Computed values

| Formula | Space group | System | Functional | Remark | Calculated E_gap [eV] | observed |
|---|---|---|---|---|---|---|
| Ge₂SSe | R3̄m | - | PW91 | doubtful: so small a gap may close between the k-points | 0.07 | Ge2SSe (alloy, Pnma): band gap = 1.28 eV (optical absorption) |
| cristobalite-type BAsO₄ | I4̄ | - | PW91 | - | 4.34 | - |
| SnGeTe₂ | P2/m | ordered, space group P2/m | DFT (PBE) | - | 0.00 | - |
| MgHgZn₂O₄ | Pm | - | r2SCAN meta-GGA | - | 0.35 | - |
| cubic Rb3Bi | Fm-3m | -0.75% uniaxial strain along [111] | HSEsol | - | 0.49 | - |
| PdNi₃Si₈ | Cmmm | - | SCAN | - | 0.00 | - |
| ZnIn₂Se₄ | I4̄ | +2% (001) biaxial strain | PW91 | - | 0.94 | unstrained ZnIn2Se4 (I-4): band gap = 1.82 eV |
| TaNb₃As₂P₂ | Cm | +1% (001) biaxial strain | r2SCAN meta-GGA | - | 0.00 | - |
| K₄CdP₂ | R3̄m | +1.6% [112̄0] uniaxial strain | DFT (PBEsol) | - | 0.84 | - |
| In₃GaSe₃S | P3m1 | -1.6% (0001) biaxial strain | PBE+D3(BJ) | - | 0.74 | - |
| CdIn₂GeO₆ | P6̄m2 | 15 GPa | DFT (PBE) | - | 0.00 | - |
| K₄SnS₄ | P4̄3m | (001)-plane biaxial strain: +1.5%, cell clamped out of plane | r²SCAN+D3(BJ) | - | 2.15 | - |
| RbScHf₂O₆ | Amm2 | 7.5 GPa | r²SCANh | - | 4.91 | - |
| HfTa | P3̄m1 | - | PBE+D3(BJ)-ATM+SOC | - | 0.00 | - |
| MoPtS₄ | - | atomically thin sheet | HSE06 hybrid DFT | - | 0.00 | - |
| zinc-blende GaAs | - | - | LAK | - | 1.01 | band gap = 1.4 eV (cubic, 298 K) |